Calculated properties

1. PbSn<sub>3</sub>O<sub>4</sub>, 2D sheet: PBEsol calculated band-gap energy 2.6 eV
2. rock-salt LiCl in Fm-3m, -2% biaxial strain in the (110) plane: PBEsol calculated smallest direct gap 6.418 eV [observed: unstrained LiCl (Fm-3m): band gap = 9.5 eV (approximate, exciton absorption not clearly separated, optical absorption)]
3. wurtzite AlAs in P63mc, -3% biaxial strain in the (10-10) plane, other dimensions held: PBEsol (remark: without LO-TO splitting) top zone-centre optical mode 388 cm⁻¹ [observed: unstrained AlAs (zinc blende, F-43m): highest zone-centre phonon = 363 cm⁻¹ (Raman)]
4. NaLiSe2 in P63/mmc: PBEsol V/N 22 Å³ per atom
5. Na<sub>2</sub>LaNdO<sub>4</sub> in I-4m2, uniaxially strained by +3% along [110], zero transverse strain: PBEsol (remark: doubtful: the cells may be in different spin or electronic states, so their differences needn't come from the stated change) highest spin magnetic moment among all atomic sites 2.835 Bohr magnetons, E(ε) − E(0) -29.04 meV per atom
6. Rb2MnOF4 in Cmcm: PBE+U highest spin magnetic moment among all atomic sites 2.820 Bohr magnetons
7. LaAuCdCu in F-43m: SevenNet-l3i5 (machine-learned potential) C<sub>11</sub> 89.96 GPa, C<sub>12</sub> 58.09 GPa, C<sub>44</sub> -58.53 GPa
8. Sc3Co2Si3 in Cmcm: PBE enthalpy of formation -0.8 eV atom⁻¹